Formula; Space group; Case; Method; Remark; Result; measured
WFe4SiB2; I4/mcm; -; r²SCAN with spin-orbit coupling in second variation; -; orbital moment mL of the most magnetic atom calculated with r²SCAN 0.074 μ_B; -
triclinic Ag4Cu5O10; P-1, #2; -; SCAN; -; "crystallographic density Dx 6.61 g/cm3; electronic density of states at the Fermi level N(EF) 0.35 per eV per atom"; -
triclinic GeNb2O5; P-1, #2; -; r²SCAN; -; cell volume per atom 15 Å3/atom; -
alpha-antimony trioxide; -; -; r²SCAN+rVV10; -; calculated band gap Eg 3.4 eV; optical gap = 4.0 eV (roughly, for indirect transitions, at an unstated temperature, by optical measurements)
orthorhombic rubidium ferrite; Pna21, #33; -; r²SCAN+U; -; incompressibility 54 GPa; -
trigonal Ba3Sn4Ge2; P-3m1, #164; (01-13) face; r²SCAN; -; specific surface energy 0.5 J m-2; -
rhombohedral gallium(I) selenide; R-3, #148; -; r²SCAN+rVV10; -; E_f -0.4 eV per atom; -
CrFeNi2; P4/mmm; -; r²SCAN; -; "maximum local magnetic moment 2.89 μ_B; net magnetization 0.03 T; spin polarization ratio at the Fermi energy (absolute value) 84 %; energy change from FM to the most stable non-FM ordering -381 meV per magnetic atom"; -
triclinic Ca2TiReO6; P-1, #2; -; r²SCAN; -; E_f -2.8 eV per atom; -
monoclinic K3BSe3; P21/m, #11; -; HSE; -; calculated band gap Eg 3.1 eV; -
(NH4)2KSiF7; P212121; (010) surface; r²SCAN; perhaps lowered by a distortion; specific surface energy 0.3 J m-2; -
monoclinic Sc2MoO5; P21/c, #14; -; r²SCAN; -; E_f -3.2 eV per atom; -
Bi5Fe7O18; C2; -; r²SCAN; -; cell volume per atom 14 Å3/atom; -
AuVCl6; P-1; -; r²SCAN+U+rVV10; the magnetic order is undecided; net spin moment 0.2 Bohr magnetons per atom; -
triclinic Ca2SnS4; P-1, #2; -; r²SCAN+rVV10; -; "crystallographic density Dx 3.34 g/cm3; ΔE vs. competing phases 282 meV/atom; atomisation energy per atom 4.25 eV per atom"; Ca2SnS4 (orthorhombic, Pnma): density = 2.9256 g/cm³ (calculated from X-ray cell)
trigonal V3Ni6ZnGa2; P-3m1, #164; -; r²SCAN; -; "crystallographic density Dx 8.32 g/cm3; ΔE vs. competing phases 29 meV/atom; atomisation energy per atom 4.35 eV per atom; electronic density of states at the Fermi level N(EF) 0.67 per eV per atom"; -